## 3C-SiC (F-43m), +1% biaxial strain in the (001) plane, other dimensions held
r²SCAN results
hole conductivity effective mass (directional harmonic mean): 0.454 m_e
experiment: unstrained SiC (3C, F-43m): hole mass = 0.45 m_e

## stishovite (SiO2) (P42/mnm)
GGA-PBEsol results
hole conductivity effective mass (directional harmonic mean): 1.229 m_e
arithmetic mean of the Voigt and Reuss shear moduli: 209.8 GPa
modulus of elasticity (Hill average): 508.0 GPa
second-order elastic constant C11: 420.1 GPa
second-order elastic constant C12: 196.9 GPa
experiment: shear modulus = 220 GPa (ultrasonic sound velocities), Young's modulus = 536.2 GPa (single crystal, Hill average of measured single-crystal constants), C11 = 453 GPa (stishovite (rutile structure), 298 K), C12 = 211 GPa (stishovite (rutile structure), 298 K)